TaNb (Pm-3m, #221) was studied in PBE, where its ρ_calc equals 12.48 g/cm³, its avg. NN distance r_NN equals 2.871 Å, its average distance from Ta to its 8 nearest neighbors equals 2.871 Å and its average distance from Nb to its 8 nearest neighbors equals 2.871 Å. The (010) surface of monoclinic NaOH (P21/m) (5.1 Å film) was studied in revPBE (remark: doubtful: it includes the strain energy of another functional's geometry), where its surface energy σ equals 0.36 J/m². Experiment gives undoped InSe (γ, R3m) a band gap of 1.25 eV (single crystal, 298 K, PL peak energy, exfoliated multilayer flake about 20 nm thick, photoluminescence). Within HSE06, germanium on the indium site (GeIn) (site 1 of 2) in gamma-indium monoselenide (substitution level 1/14) is found to have a calculated largest E_g near the Fermi energy of 0.251 eV, a calculated energy gap between occupied and unoccupied states of 0.000 eV, a total spin magnetic moment of the cell of 1 μB and a highest spin magnetic moment among all atomic sites of 0.128 μB. Within PBE+D3(BJ), the (11-20) facet of GaAlNP (R3m, #160) (d_slab = 5.3 Å) is found to have an ionization energy of 5.26 eV. Within MACE-MPA-0 (machine-learned potential), MgCd4ZnSe3S3 (Pm, #6) is found to have an incompressibility of 47 GPa. Within PET-OMat-S (machine-learned potential), Ru5Si3 (Pbam, #55) is found to have a cell volume per atom of 13.1 Å3/atom. Within revPBE, the (101) facet of Ta2Co (I4/mcm, #140) (d_slab = 5.8 Å) is found to have a mean density of states in a window of roughly ±0.2 eV centred on E_F of 1.254 states/eV per atom. Zn3TeO2 (Cmc2_1, #36) was studied in PBE, where its hole conductivity effective mass (directional harmonic mean) equals 0.788 mₑ. As measured, LaCuOSe (P4/nmm) has a volume of 18.19 Å³/atom (diffraction). lanthanum copper oxyselenide (P4/nmm, #129) was studied in r2SCAN, where its cell volume per atom equals 18.1 Å3/atom. Within AM05, the (100) surface of SrZnNF (P4/nmm) (7.3 Å film) is found to have a CBM depth below vacuum of 3.09 eV. Within r2SCAN+D3(BJ), La2GeBr2 (R-3m, #166) is found to have a cell volume per atom of 33.4 Å3/atom. Within RPBE, a neutral vacant indium site (VIn) in In2GeSiO7 (Cm, #8) (33 atoms per supercell) is found to have a total spin magnetic moment of the cell of 3 μB and a highest spin magnetic moment among all atomic sites of 0.349 μB.